compound  space group  system  theory  remark  result  measured
Ba2SrHf3O9  P4/mmm  -  MACE-MPA-0 (machine-learned potential)  -  shear modulus (Hill average) 97.21 GPa; Young's modulus (Hill average) 242.7 GPa; elastic constant C11 311.4 GPa; elastic constant C12 87.04 GPa; elastic constant C13 85.21 GPa; elastic constant C33 310.0 GPa  -
MoS6W2  -  ultrathin sheet, uniaxial Δa/a0 = +4.8%, with a the shortest lattice vector  GGA-PBEsol  -  ionization energy 5.78 eV  -
C3Hf2Mo  #186  -  r²SCAN  -  density of states within about 0.4 eV of the Fermi level 0.643 states/eV per atom  -
B3Ni4  #15  (001) biaxial strain, ε = -2%  MACE-MPA-0 (machine-learned potential)  -  volume 8.3 Å³/atom  unstrained B3Ni4 (C2/c): volume 8.52 Å³/atom (diffraction)
GeTa  #194  -  GGA-PBE  -  density 9.484 g/cm³; mean distance to the nearest neighbour 2.559 Å; lattice constant a 4.476 Å; lattice constant c 5.118 Å; mean distance from the Ta site to its 4 nearest neighbours 2.572 Å  -
Ga2InN2Sb  #156  -  PET-MAD-S 1.6 (machine-learned potential)  without LO-TO splitting  highest zone-center phonon frequency 644 cm-1  -
H3La  #225  -0.5% [110] uniaxial strain  MACE-MPA-0 (machine-learned potential)  -  energy relative to the unstrained cell 0.098 meV/atom; uniaxial stress, positive in tension -0.582 GPa  -
S3SiZn  #161  under uniaxial strain of +2% in the [0001] direction, other dimensions fixed  GGA-PBE  -  energy relative to the unstrained cell 2.314 meV/atom; uniaxial stress, positive in tension 2.357 GPa  -
Al8P3As5  R3m  -  PET-OMAD-S (machine-learned potential)  -  volume 21.9 Å³/atom  -
PbRu2HfO6  P4/mmm  -  HSE  -  computed band gap 0.00 eV  -
ordered InCl0.5I0.5  #38  (001) biaxial strain, ε = +1.2%  LDA (VWN)  -  mean electron effective mass 0.26 m_e  -
BC2N  #17  -  GGA-PBE  -  formation energy -0.17 eV/atom  -
HfO6Sn2Zr  #123  -  MACE-MPA-0 (machine-learned potential)  -  formation energy -2.50 eV/atom  -
rhombohedral Al4C3  -  -  GGA-PBE  -  lattice constant a 3.354 Å; lattice constant c 25.12 Å; density 2.931 g/cm³; mean distance to the nearest neighbour 1.974 Å; shortest distance from C to its first shell of neighbours 1.928 Å; longest distance from C to its first shell of neighbours 2.182 Å  a = 3.33, c = 24.94 Å (D71), density 2.99 g/cm³ (specific gravity)
PtSnTe4  #156  -  r2SCAN+D3(BJ)  -  density 7.986 g/cm³; mean distance to the nearest neighbour 2.823 Å; lattice constant a 4.081 Å; lattice constant c 11.88 Å; mean distance from the Te site to its 3 nearest neighbours 2.829 Å  -
FGeH6P  -  ultrathin sheet  TPSS  -  mean electron effective mass 0.63 m_e  -
BrGe2P  -  ultrathin sheet, isotropic in-plane strain of +1%  GGA-PBEsol  -  lowest optical phonon at the zone centre (negative if imaginary) 41.48 cm⁻¹  -
Cr4MgSe8  #160  -  HSE  -  computed band gap 0.00 eV  -
ordered W0.5Mo0.5O3  #85  -  TPSS  doubtful: it includes the strain energy of another functional's geometry  formation energy -1.96 eV/atom  -
B1 OZn  -  -  AM05  doubtful: the result may have an error that comes from the set-up or the analysis  bulk modulus 164 GPa  bulk modulus 191 GPa (powder, 300 K, X-ray P-V-T Birch-Murnaghan fit)
CaSSbY  #123  -  rev-vdW-DF2  -  elastic constant C33 136.1 GPa; elastic constant C44 30.58 GPa  -
CoCuNi  #5  -  MACE-MPA-0 (machine-learned potential)  -  volume 11.3 Å³/atom  -
W2MoN3  Imm2  Imm2 order with 42% unlike pairs  r²SCAN  -  density of states within about 0.4 eV of the Fermi level 0.518 states/eV per atom; energy relative to the Imm2 order with 50% unlike pairs 0.584 meV/atom  -
BiGaIn2Sb2  #44  -  GGA-PBEsol  -  bulk modulus 42 GPa  -
BaBe3O4  P-62c  -  r²SCAN  -  bulk modulus 144 GPa  -
ordered Mg0.75Zn0.25O  #123  at 5 gigapascals  PBE0+D3(BJ)-ATM  -  computed band gap 5.44 eV  -
BiGaSe2Te  -  ultrathin sheet  GGA-PBEsol  doubtful  ionization energy 5.64 eV  -
ordered CdSe0.5Te0.5  #123  -  MACE-MPA-0 (machine-learned potential)  -  formation energy -0.37 eV/atom  -
LiAg7  Fm-3m  +1.5% shear strain between [001] and [110]  PBE+rVV10L  doubtful: the k-mesh, or the interpolation on it, may be too coarse  density of states within about 0.2 eV of the Fermi level 0.294 states/eV per atom  -
MoN2Ti  #166  -  GGA-PBE  -  density of states within about 0.2 eV of the Fermi level 0.555 states/eV per atom; mean Fermi velocity 5.170 10⁵ m/s  -
ordered WSe1.75Te0.25  #156  (0001) biaxial strain, ε = +3%  PBE+D3(BJ)  -  mean electron effective mass 0.46 m_e  -
ordered HfS0.5Se1.5  #156  -  r2SCAN+rVV10  -  shear modulus (Hill average) 25.38 GPa; Young's modulus (Hill average) 61.75 GPa; elastic constant C11 134.7 GPa; elastic constant C12 26.84 GPa; elastic constant C13 8.72 GPa  -